DFT results

With DFT-LDA, we obtain for GaIn5N6 in P31m a cell parameter a of 5.972 angstrom, a length of lattice vector c of 5.576 angstrom, a density of 7.017 g cm⁻³ and an avg. NN distance r_NN of 2.050 angstrom.
With DFT (PBE), we obtain for Mo2W in Fmmm (-0.75% biaxial strain in the (001) plane) a cell parameter a of 3.146 angstrom, a b lattice parameter of 4.448 angstrom, a length of lattice vector c of 13.55 angstrom, a density of 13.16 g cm⁻³, an avg. NN distance r_NN of 2.724 angstrom and a shortest W nearest-neighbour distance of 2.724 angstrom.
Calculations on an isolated sheet of WHfS2Se2 with PET-OMat-S (machine-learned potential) yield a formation energy from the elements of -0.9 eV atom⁻¹.
With MS2, we obtain for MgZnO2 in P3m1 a calculated direct band gap of 1.748 eV. Experimentally, MgZnO2 (alloy, P63mc) has a band gap of 4.5 eV (film).
Calculations on RhNi2 in P-3m1 with DFT (PBEsol) yield a mean atomic volume of 12 Å3/atom.
Calculations on Al2GaInSb4 in Pm with PBE0@PBE yield a calculated bandgap energy of 1.5 eV.
Calculations on a sheet of Ge4NH4I with r2SCAN meta-GGA (remark: doubtful) yield a valence band maximum below the vacuum level of 4.8 eV.
Calculations on pyrite-type PtSb2 in Pa-3 with MACE-MPA-0 (machine-learned potential) yield a mean atomic volume of 23 Å3/atom. Experimentally, it has a volume of 22.28 Å³/atom (diffraction).
Calculations on AlGa2InO6 in Cm with PBEsol+D3 yield a calculated direct band gap of 2.087 eV.
Calculations on HfZrSe4 in Pc (+2% biaxial strain in the (010) plane, other dimensions held) with PET-OMat-S (machine-learned potential) yield a strain-induced change in total energy of 9.577 meV atom⁻¹ and an average of the two in-plane principal stresses (tension taken as positive) of 3.134 GPa.
Calculations on Ti2MnP2O10 in Fdd2 with PBE+U yield a formation energy from the elements of -2.9 eV atom⁻¹.
Calculations on AlB2 in P6/mmm with r2SCAN meta-GGA yield a density of electronic states g(E) within roughly 0.2 eV on either side of the Fermi level of 0.116 states/eV per atom.
With LAK, we obtain for Ni2CoGeSi2 in Pm a calculated bandgap energy of 0.0 eV.
Calculations on Fe7Ni in P-6m2 (-2% uniaxial strain along [0001]) with DFT (PBEsol) yield an average lateral strain of 0.353 %.
With rev-vdW-DF2, we obtain for AlB3As4 in Imm2 (remark: doubtful: the average over energy may be far from the value at the Fermi level itself, and can even change the other way) a density of electronic states g(E) within roughly 0.4 eV on either side of the Fermi level of 0.162 states/eV per atom.
With DFT-LDA, we obtain for chalcopyrite CdGeAs2 a mean atomic volume of 24 Å3/atom.